We ran r2SCAN+U on the strontium titanium oxide SrTi$_3$O$_4$ (space group No. 164) and found that its largest atomic moment is 0.99 μB, its magnetisation is 0.00 T, its size of the spin polarisation at Fermi level is 0.00 % and its lead of parallel spins over the best other order is -88 meV per magnetic atom.
When BaCo4Pt2 (space group P-3) is calculated with r2SCAN (remark: the magnetic order is undecided), the largest atomic moment is 2.03 μB, the magnetisation is 0.71 T, the size of the spin polarisation at Fermi level is 62 % and the lead of parallel spins over the best other order is 0.0 meV per magnetic atom.
We ran r2SCAN on Nb2Fe3Al (space group P63/mmc) and found that its largest atomic moment is 2.29 μB, its magnetisation is 0.00 T, its size of the spin polarisation at Fermi level is 0.00 % and its lead of parallel spins over the best other order is -31 meV per magnetic atom.
When the lanthanum molybdenum oxide LaMoO$_3$ (space group No. 62) is calculated with HSE06, the largest atomic moment is 1.55 μB, the magnetisation is 0.00 T and the lead of parallel spins over the best other order is -168 meV per magnetic atom.
When L10 NiPt (space group P4/mmm) is calculated with r2SCAN, the largest atomic moment is 0.97 μB, the magnetisation is 0.57 T, the size of the spin polarisation at Fermi level is 61 % and the lead of parallel spins over the best other order is 37 meV per magnetic atom. In experiments on Ni0.5Pt0.5 (alloy, Fm-3m), the ordered moment is 0.28 μB (for Ni, magnetic diffuse neutron scattering) and the saturation moment per atom is 0.22 μB (average moment per atom).
When the lanthanum yttrium iridium oxide LaYIrO$_5$ (space group No. 12) is calculated with r2SCAN, the largest atomic moment is 0.44 μB, the magnetisation is 0.10 T and the lead of parallel spins over the best other order is 2 meV per magnetic atom.
When the silver chromium silicide Ag$_2$CrSi (space group No. 99) is calculated with r2SCAN, the largest atomic moment is 3.15 μB, the magnetisation is 0.02 T and the size of the spin polarisation at Fermi level is 11 %.
When the Co-Pd compound Co$_4$Pd$_5$ (space group No. 139) is calculated with r2SCAN, the largest atomic moment is 2.19 μB, the magnetisation is 0.93 T, the size of the spin polarisation at Fermi level is 63 % and the lead of parallel spins over the best other order is 100 meV per magnetic atom.
When the indium aluminum titanium oxide InAl$_2$TiO$_6$ (space group No. 1) is calculated with r2SCAN+U (remark: the magnetic order is undecided), the largest atomic moment is 0.70 μB, the magnetisation is 0.12 T and the lead of parallel spins over the best other order is 0.0 meV per magnetic atom.
When the tantalum vanadium beryllium carbide TaV$_2$Be$_{16}$C$_{10}$ (space group No. 123) is calculated with r2SCAN, the largest atomic moment is 1.25 μB, the magnetisation is 0.00 T, the size of the spin polarisation at Fermi level is 0.00 % and the lead of parallel spins over the best other order is -156.4 meV per magnetic atom.
When Ti3MnC4 (space group Cmmm) is calculated with r2SCAN, the largest atomic moment is 2.38 μB, the magnetisation is 0.00 T, the size of the spin polarisation at Fermi level is 0.00 % and the lead of parallel spins over the best other order is -26 meV per magnetic atom.
When the Ca-Rh-Bi compound Ca$_3$RhBi$_3$ (space group No. 71) is calculated with r2SCAN+rVV10 (remark: the magnetic order is undecided), the largest atomic moment is 0.48 μB, the magnetisation is 0.03 T, the size of the spin polarisation at Fermi level is 17 % and the lead of parallel spins over the best other order is 0.0 meV per magnetic atom.
We ran r2SCAN on the yttrium manganese oxide YMnO$_4$ (space group No. 141) and found that its largest atomic moment is 1.43 μB, its magnetisation is 0.00 T and its lead of parallel spins over the best other order is -9 meV per magnetic atom.
We ran r2SCAN on the manganese iron nitride MnFe$_4$N$_5$ (space group No. 82) and found that its largest atomic moment is 3.08 μB, its magnetisation is 0.00 T, its size of the spin polarisation at Fermi level is 0.00 % and its lead of parallel spins over the best other order is -233.6 meV per magnetic atom.
When Na6Co4O9Cl (space group Cm) is calculated with r2SCAN+U, the largest atomic moment is 1.10 μB, the magnetisation is 0.02 T, the size of the spin polarisation at Fermi level is 3 % and the lead of parallel spins over the best other order is 2358.7 meV per magnetic atom.
When the manganese molybdenum oxide Mn$_3$MoO$_6$ (space group No. 146) is calculated with HSE06, the largest atomic moment is 4.21 μB, the magnetisation is 0.00 T and the lead of parallel spins over the best other order is -39 meV per magnetic atom.